Calculated properties

At the rev-vdW-DF2 level, Ti<sub>3</sub>TaZn<sub>2</sub> (space group P-3m1) (on the lattice of Ti3TaSn2) shows a computed bandgap of 0.00 eV.

In experiments on unstrained Al4SiC4 (hexagonal wurtzite-type Al4SiC4, P63mc), the smallest direct gap is 3.2 eV (phase modulated spectroscopic ellipsometry). At the LDA level, alpha-Al<sub>4</sub>SiC<sub>4</sub> (+2.25% uniaxial strain along [11-20]) shows a computed E<sub>g</sub> (direct) of 1.810 eV.

According to r2SCAN+D4, Rb<sub>2</sub>Ca<sub>2</sub>SbBi (space group P4mm) (+1.5% uniaxial strain along [100]) has a frequency of the lowest Γ-point optical mode (negative values denote imaginary frequencies) of 43.57 1/cm, an average electronic part of the relative permittivity of 5.749 and an isotropically averaged refractive index n(λ → ∞) of 2.398.

According to MACE-MPA-0 (machine-learned potential), InGaBP3 (space group P3m1) (-1% biaxial strain in the (0001) plane) has a ΔE vs. the undeformed cell of 1.581 meV per atom and a ⟨σ<sub>∥</sub>⟩ (tension positive) of -1.300 GPa.

According to LDA (VWN), ZrTiPd (space group Cmcm) (remark: doubtful: it includes the strain energy of another functional's geometry) has a mixing enthalpy with respect to I4/mmm Zr<sub>2</sub>Pd and I4/mmm Ti<sub>2</sub>Pd of 41.91 meV per atom.

At the PBEsol+DMFT level, L12 VNi3 (space group Pm-3m) shows a largest paramagnetic-state d-shell local moment at long times of 1.007 μB, a largest instantaneous d-shell magnetic moment of 2.086 μB and a quasiparticle mass enhancement factor m*/m<sub>b</sub> of 1.741.

At the EAM (force field) level, TaPt (space group P4/nmm) (+3% biaxial strain in the (100) plane, other dimensions held) shows a ΔE vs. the undeformed cell of 37.20 meV per atom and a ⟨σ<sub>∥</sub>⟩ (tension positive) of 11.03 GPa.

At the LDA level, Mg<sub>2</sub>Zn<sub>3</sub>O<sub>5</sub> (space group Imm2) shows a cell volume per atom of 11.6 A^3/atom.

According to WC, YPd (space group Cmcm) has a frequency of the lowest Γ-point optical mode (negative values denote imaginary frequencies) of 94.11 1/cm.

At the LDA level, YSc<sub>2</sub>InN (space group P4/mmm) (+1.5% uniaxial strain along [110], other dimensions held) shows a frequency of the lowest Γ-point optical mode (negative values denote imaginary frequencies) of 110.7 1/cm.

At the HSE06 level, BeCd<sub>3</sub>Se<sub>4</sub> (space group I-42m) shows a m<sub>e</sub>* of 0.14 mₑ.

At the r2SCAN level, L12 Pt<sub>3</sub>Al shows a frequency of the lowest Γ-point optical mode (negative values denote imaginary frequencies) of 99.47 1/cm.

At the vdW-DF-C09 level, AsSeCl (space group P3m1) shows a frequency of the lowest Γ-point optical mode (negative values denote imaginary frequencies) of 123.3 1/cm.

At the PBEsol level, AlPO4 (space group Cmcm) (remark: without LO-TO splitting) shows a top zone-centre optical mode of 1186 1/cm.

At the rMS-RPBEl level, HfNbMo<sub>2</sub>N<sub>4</sub> (space group P2/m) (on the lattice of HfZrMo2N4) shows a N(E) within ~0.2 eV of E<sub>F</sub> of 0.423 states/eV per atom.

At the r2SCAN level, Cd<sub>2</sub>HgZnTe<sub>4</sub> (space group P-4m2) shows a m<sub>e</sub>* of 0.06 mₑ.

According to LDA, P2OS2 (space group Cmc21) (remark: doubtful: it includes the strain energy of another functional's geometry) has a ΔE<sub>f</sub> of -0.57 eV/atom.

At the HSE06 level, Ag4S3O3 (space group P1) (at 2.5 GPa) shows a computed E<sub>g</sub> (direct) of 1.046 eV.

According to vdW-DF-C09, Cu3Si (space group Pm-3m) (on the lattice of Ni3Si) has a computed bandgap of 0.00 eV.

According to PBEsol, In3GaAl2P6 (space group P3m1) has a transverse acoustic velocity v<sub>T</sub> in polycrystalline form of 3.079 km/s and a θ<sub>D</sub> from elastic constants of 360.4 K.

At the r2SCAN level, Ga<sub>3</sub>AlN<sub>3</sub>As (space group R3m) shows a ΔE<sub>f</sub> of -0.47 eV/atom.

According to HSE06, NbMo2Si6 (space group C222) has a cell volume per atom of 13.6 A^3/atom.

According to PET-OMat-S (machine-learned potential), Sr<sub>2</sub>Ir<sub>3</sub>Cu (space group R-3m) has a frequency of the lowest Γ-point optical mode (negative values denote imaginary frequencies) of 36.15 1/cm.

According to HSE06, Rb<sub>2</sub>AuLiSe<sub>2</sub> (space group C2/m) has a computed E<sub>g</sub> (direct) of 2.827 eV and a m<sub>h</sub>* (harmonic average over directions) of 1.239 mₑ.